Hf₂Hg in I4/mmm, #139 | r2SCAN | formation energy from the elements: -0.17 eV per atom
RbLuS₂ in R3̄m, #166 | r2SCAN | B0: 49 GPa
TlMnS₂ in C2/m, #12 | r2SCAN | maximum magnetic moment on an individual atom: 3.28 μ_B | μ0M: 0.00 T | energy of the lowest non-ferromagnetic order relative to the ferromagnetic state: -210.8 meV per magnetic atom
Fe₃CrO₆ in Cm, #8 | r²SCAN+U | atomic volume: 11.0 Å3/atom
LuHfNbO₆ in P1̄, #2 | HSE06 with spin-orbit coupling | HSE06 direct–fundamental gap difference including SOC: 0.03 eV | decrease in the HSE06 bandgap on including SOC: 0.01 eV
Sr₃Fe₂O₅ in Immm, #71 | r²SCAN+U+rVV10 | maximum magnetic moment on an individual atom: 3.37 μ_B | μ0M: 0.00 T | energy of the lowest non-ferromagnetic order relative to the ferromagnetic state: -108 meV per magnetic atom [measured: ordered moment 2.76 μB (for Fe, at 1.4 K, by neutron diffraction, on a powder)]
BiMnRuO₆ in P3̄1c, #163 | r2SCAN | net magnetic moment μ: 0.00 μB/atom
BaVO3 in P63/mmc, double counting: following, kelvin: 600 | PBEsol+DMFT at 600 K | share of the density of states projected onto magnetic ions at the poorer gap edge in dynamical mean-field theory (0 if there is no gap or a wide band sets it): 0.0 %